Simulation summary

Task: estimate the GGA-PBE result for β-quartz silicon dioxide (+0.75% (10$\bar{1}$0) biaxial strain).
Answer: conduction-band effective mass 0.52 m_e
Experiment gives SiO2 (amorphous) an electron mass of 0.5 m_e (film, tunnelling effective mass, thermally grown thin oxide, Fowler-Nordheim tunnelling).

Q: What does vdW-DF-C09 give for LiFeN (P63mc) (+0.75% uniaxial strain along [0001])?
A: The min. optical phonon freq. at Γ (imag. as negative) is 76.67 cm^-1.

Task: estimate the GGA-PBEsol result for cubic strontium titanium oxide (Pm$\bar{3}$m) (under uniaxial strain of +1% in the [110] direction).
Answer: mass density 5.126 g/cm^3, average nearest-neighbour interatomic distance 2.109 angstrom, min. Ti–1NN distance 1.944 angstrom, distance from titanium to the furthest atom in its first coordination sphere 1.955 angstrom and average lateral strain -0.234 %
In experiments on unstrained SrTiO3 (Pm-3m), the density is 5.12 g/cm³ (293 K).

Q: What does AM05 give for Be2Zn2STe3 (Cm) (+2% biaxial strain in the (001) plane)?
A: The strain energy is 5.470 meV/atom and the half-trace of the in-plane stress tensor (compression negative) is 1.875 GPa.

Task: estimate the LAK result for Fe2CoCu (P2/m) (+3.6% biaxial strain in the (001) plane).
Answer: average DOS within approximately ±0.2 eV of the Fermi level 0.634 states/eV per atom, average band velocity magnitude at E$_{F}$ 3.780 10⁵ m/s, DOS spin polarization near E$_{F}$ -60.95 % and maximum spin magnetic moment on a single atom 3.042 μB

Q: What does PBE+D3(BJ) give for Cs2Pb2Cl3I3 (P-4m2)?
A: The calculated min. direct gap is 1.744 eV.

Q: What does GGA-PBEsol give for zinc(II) sulfide (P6$_{3}$mc) (+0.8% (0001) biaxial strain)?
A: The conduction-band effective mass is 0.17 m_e.
Experimentally, unstrained ZnS (phase not stated) has an electron mass of 0.28 m_e (300 K).

Task: estimate the GGA-PBE result for Ga3PBi2 (Imm2) (remark: without LO-TO splitting).
Answer: highest-frequency Γ mode without LO–TO splitting 315 cm^-1

Task: estimate the r²SCAN result for In2NP (P3m1).
Answer: formation energy per atom -0.05 eV/atom

Task: estimate the PET-OMat-S (machine-learned potential) result for WRu$_{3}$O$_{8}$ (P2/m).
Answer: volume 11.0 Å³ per atom

Task: estimate the GGA-PBEsol result for Fe$_{3}$Pt$_{2}$Co$_{3}$ (P$\bar{4}$m2) (+0.5% (001) biaxial strain).
Answer: average DOS within approximately ±0.2 eV of the Fermi level 1.002 states/eV per atom, DOS spin polarization near E$_{F}$ -58.77 % and maximum spin magnetic moment on a single atom 2.716 μB

Task: estimate the mBJ result for Li$_{2}$NbPO$_{6}$ (R3) (remark: doubtful).
Answer: hole eff. mass (directional harmonic avg.) 3.640 m_e

Q: What does LDA give for WMoO$_{6}$ (P2$_{1}$/m) (remark: doubtful: it includes the strain energy of another functional's geometry)?
A: The formation energy per atom is -2.33 eV/atom.

Task: estimate the rev-vdW-DF2 result for In5Ga3Se8 (P3m1).
Answer: volume 28.0 Å³ per atom

Task: estimate the HSE06@PBE result for SnSi$_{2}$O$_{6}$ (C2/c) (+1% (100) biaxial strain, out-of-plane dimension fixed).
Answer: calculated E$_{gap}$ 5.04 eV

Task: estimate the vdW-DF-cx result for In$_{2}$AlGaAs$_{3}$Sb (Amm2) (Amm2-ordered, unlike-pair fraction 50%) (remark: doubtful: it includes the strain energy of another functional's geometry).
Answer: energy difference ΔE with respect to the Pmm2 ordered configuration 7.840 meV/atom

Q: What does vdW-DF-cx give for cubic double perovskite Sr$_{2}$ZnMoO$_{6}$ (pressurized to 2 GPa)?
A: The calculated E$_{gap}$ is 2.00 eV.
In experiments on Sr2ZnMoO6 (I4/m) at ambient pressure, the band gap is 2.7 eV (powder, diffuse reflectance).

Q: What does r²SCAN give for Ge$_{4}$S$_{3}$Se$_{5}$ (C2)?
A: The calculated E$_{gap}$ is 2.12 eV.

Q: What does HSE give for Sb$_{2}$FeGaO$_{6}$ (R3)?
A: The calculated E$_{gap}$ is 2.77 eV.

Task: estimate the GGA-PBE result for SrRuO3 (I4/mcm).
Answer: average DOS within approximately ±0.2 eV of the Fermi level 0.453 states/eV per atom and DOS spin polarization near E$_{F}$ -31.85 %

Q: What does GGA-PBEsol give for HfZr2Ti2N5 (R3m) (+0.8% biaxial strain in the (0001) plane)?
A: The cell length a is 3.148 angstrom, the lattice constant c is 37.89 angstrom, the mass density is 8.066 g/cm^3, the average nearest-neighbour interatomic distance is 2.200 angstrom, the min. Ti–1NN distance is 2.141 angstrom and the distance from titanium to the furthest atom in its first coordination sphere is 2.192 angstrom.

Q: What does r²SCAN give for Cd$_{2}$SbCl (R3m)?
A: The average DOS within approximately ±0.2 eV of the Fermi level is 0.172 states/eV per atom and the average band velocity magnitude at E$_{F}$ is 3.793 10⁵ m/s.

Q: What does WC give for Ni$_{3}$Sb (P6$_{3}$/mmc)?
A: The average DOS within approximately ±0.2 eV of the Fermi level is 0.774 states/eV per atom.

Task: estimate the HSEsol result for SrSnS$_{3}$ (Pnma) (under uniaxial strain of +4.5% in the [100] direction).
Answer: calculated E$_{gap}$ 1.71 eV